First-principles data

compound; symmetry; system; method; remark; result; observed
Ga2PN; P-4m2; at 2 GPa; HSEsol; -; calculated direct gap Eg,dir 0.243 eV; -
AlGa2PAs2; P3m1; under biaxial strain of +1.5% in the (11-20) plane; GW (G0W0@PBE); -; calculated band gap 1.3 eV; -
AlBN2; P-4m2; +2% biaxial strain parallel to (100), zero out-of-plane strain; GGA-PBE; doubtful; harmonic mean of the directional hole effective masses 0.717 m_e; -
ordered Mg0.5Hg0.25Zn0.25O; Imm2; -; GGA-PBE; -; "theoretical density 6.645 g cm⁻³; nearest-neighbor distance averaged over all atoms 2.069 Å; cell length a 4.213 Å; lattice constant b 4.219 Å; c-axis length 21.29 Å"; -
ordered Ga0.25Al0.75N; P-43m; -; SCAN; -; calculated direct gap Eg,dir 4.043 eV; Ga0.25Al0.75N (alloy, wurtzite, P63mc): band gap 5.25 eV (film, 300 K, deep-UV photoluminescence)
Ni4PtPdMn2; Pmm2; -; GGA-PBE; -; "mean density of states in a window of roughly ±0.2 eV centred on EF 0.966 states/eV per atom; spin polarization ratio near the Fermi energy 11.14 %; largest atomic spin magnetic moment 3.412 μB"; -
Fe2Co2Ni; I4mm; -; EAM (force field); -; volume per atom 11 Å^3/atom; -
Cu6MgO7; C2/m; -; MACE-MPA-0 (machine-learned potential); without LO-TO splitting; highest optical phonon frequency at Γ 417 cm^-1; -
TiGeO4; Cmmm; under biaxial strain of +1% in the (100) plane; rigid-ion Morse (force field); -; volume per atom 10 Å^3/atom; -
CuLiSb; P63mc; -; GGA-PBEsol; -; "theoretical density 6.084 g cm⁻³; nearest-neighbor distance averaged over all atoms 2.628 Å; cell length a 4.340 Å; c-axis length 6.434 Å; average distance from the Cu site to its 7 nearest neighbors 2.656 Å"; -
cobalt triantimonide; Im-3; -; GGA-PBEsol; -; bulk modulus B0 97 GPa; bulk modulus 93 GPa (skutterudite)
Cd2SSe; Cc; -; Stillinger-Weber (force field); -; ΔE relative to the Pmc21 configuration 2.105 meV per atom; -